Simulation summary

Crystal  Space group  System  Functional  Remark  Result  expt.
BiTaO4  P-1  C substituting for O (site 2 of 8), 3.12% C  hybrid DFT (HSE06)  -  calculated widest gap near the Fermi level 2.147 eV; calculated gap between filled and empty levels 2.147 eV; net spin moment of the cell 2 μB  undoped BiTaO4 (P-1): band gap = 2.77 eV (powder, UV-visible diffuse reflectance)
monoclinic Mg₈YAg₄  C2/m, No. 12  -  hybrid DFT (HSE06)  -  density of states within about 0.4 eV of the Fermi level 0.421 states/eV per atom  -
monoclinic YLuBiSbO₈  C2, No. 5  -  DFT (PBEsol)  -  hole mass (harmonic mean over directions) 3.176 m_e; shear modulus (Hill average) 66.45 GPa; Young's modulus (Hill average) 173.4 GPa; highest zone-centre vibration of the computed cell 673.7 cm⁻¹; energy of mixing from YLuBi2O8 and YLuSb2O8 in the C2 structure 6.421 meV/atom; Poisson's ratio (Hill average) 0.304  -
full-Heusler MnCo₂Al  -  (110) facet, 8.0 Å film  DFT (PBEsol)  -  net magnetic moment 1.04 μB per atom  -
Rb2AgVSe4  Fddd  (100) surface, 7.4 Å film  HISS  -  largest spin moment on one atom 2.399 μB  -
L12 Ni₃Ge  Pm-3m, No. 221  -  DFT (PBEsol)  -  density of states within about 0.2 eV of the Fermi level 0.591 states/eV per atom; mean Fermi velocity 1.442 10⁵ m/s  -
rhombohedral La₈SbP₃Te₄  R-3m, No. 166  -  DFT (r2SCAN)  -  density of states within about 0.4 eV of the Fermi level 0.418 states/eV per atom  -
tetragonal MnGaGe  P4/nmm, No. 129  Si(Ga), 1 in 8  DFT (r2SCAN)  -  lattice constant a 4.010 Å; lattice constant c 5.859 Å; mean distance from the doped site to its 9 nearest neighbours 2.676 Å; change in volume per atom -1.869 %  -
tetragonal potassium pentafluoromanganate(III)  P4/mmm, No. 123  -  hybrid DFT (HSE06)  not the ground state  density 2.661 g/cm³; mean distance to the nearest neighbour 2.154 Å; lattice constant a 5.882 Å; lattice constant c 4.115 Å; mean distance from K to its 10 nearest neighbours 2.935 Å  K2MnF5 (phase not stated): density = 2.985 g/cm³ (298 K)
tetragonal Sm₂CrMoO₈  I-4m2, No. 119  -  hybrid DFT (HSE06)  doubtful: it includes the strain energy of another functional's geometry  energy of mixing from SmCrO4 and SmMoO4 in the I41/amd structure 15.82 meV/atom  -
trigonal vanadium trichloride  P-31m, No. 162  two-dimensional (2D) nanosheet, 1 layer  r2SCAN+D3(BJ)  -  cleavage energy 0.22 J/m²  -
tetragonal SnGe₂  I-4m2, No. 119  (100) facet, 8.4 Å film, hydrogen-capped  DFT (PBEsol)  -  electron affinity 3.97 eV  -